First-principles data

r2SCAN+D3(BJ) gives AlLuO6Sc2 [R-3] a volume of 11.4 Å³ per atom. rev-vdW-DF2 gives SnSiSSe3 [Cm] a volume of 23.6 Å³ per atom. DFT-r2SCAN gives CsLiTe2Zn [P3m1] a volume of 32.8 Å³ per atom. DFT-r2SCAN predicts that AuNi4Zr [F-43m] has a volume of 13.0 Å³ per atom. DFT-r2SCAN gives Ga5Mg2Zn [Cmmm] a volume of 17.5 Å³ per atom. DFT-r2SCAN predicts that Hg2MgPbTe4 [I-4] has a volume of 38.0 Å³ per atom. DFT-PBEsol predicts that β-gallium oxide [C2/m] (at 10 gigapascals) has a volume of 10.0 Å³ per atom. Experiment gives Ga2O3 (C2/m) at ambient pressure a volume of 10.44 Å³/atom (273 K, diffraction). DFT-r2SCAN gives HfNiZr2 [P4/mmm] a volume of 19.3 Å³ per atom. DFT (LDA) predicts that AuPY [P-6m2] has a volume of 19.0 Å³ per atom. DFT-PBEsol gives Ca2FeO6W [Fm-3m] a volume of 11.8 Å³ per atom. r2SCAN+SOC predicts that Y2C (diyttrium carbide) [P63/mmc] has a volume of 23.3 Å³ per atom. Experimentally, Y2C (R-3m) has a volume of 22.71 Å³/atom (diffraction). DFT-PBEsol gives Sc2Zn [I4/mmm] a volume of 20.1 Å³ per atom. PET-MAD-S 1.6 (machine-learned potential) gives BaBiFZn [P4/nmm] a volume of 25.2 Å³ per atom. DFT-r2SCAN predicts that LuWO4 [P2/c] (at 5 GPa) has a volume of 11.4 Å³ per atom. DFT-PBEsol gives MoNiTi2 [Fm-3m] a volume of 14.1 Å³ per atom. HISS gives AsBaO6Rh [P312] a volume of 13.9 Å³ per atom. DFT-PBEsol predicts that Mg3NZn [Pm-3m] has a volume of 15.4 Å³ per atom. PET-OMAD-S (machine-learned potential) gives TaRu5 [P-62m] a volume of 14.0 Å³ per atom. DFT (LDA) predicts that CuAu-ordered GaAlAs2 [P-4m2] (at 2 GPa) has a volume of 21.8 Å³ per atom. DFT-PBEsol gives ordered Cs1.25K0.75S0.5Se0.5 [Cm] (-2.4% [100] uniaxial strain) a volume of 41.3 Å³ per atom. PET-MAD-S 1.6+D3(BJ) (machine-learned potential) predicts that AsCl4P3Te4 [P3m1] (remark: doubtful: it relaxed to a cell whose proportions differ from the given one's by over 8%) has a volume of 25.5 Å³ per atom. DFT (LDA) gives CoIrRuW [Pmmm] a volume of 13.0 Å³ per atom. PET-OMat-S (machine-learned potential) predicts that GaSc3Zn2 [P-3m1] (+0.8% isotropic strain within the (0001) plane) has a volume of 19.1 Å³ per atom. DFT-PBEsol gives RbKTl2Ag4Te4 [C2/m] a volume of 30.2 Å³ per atom.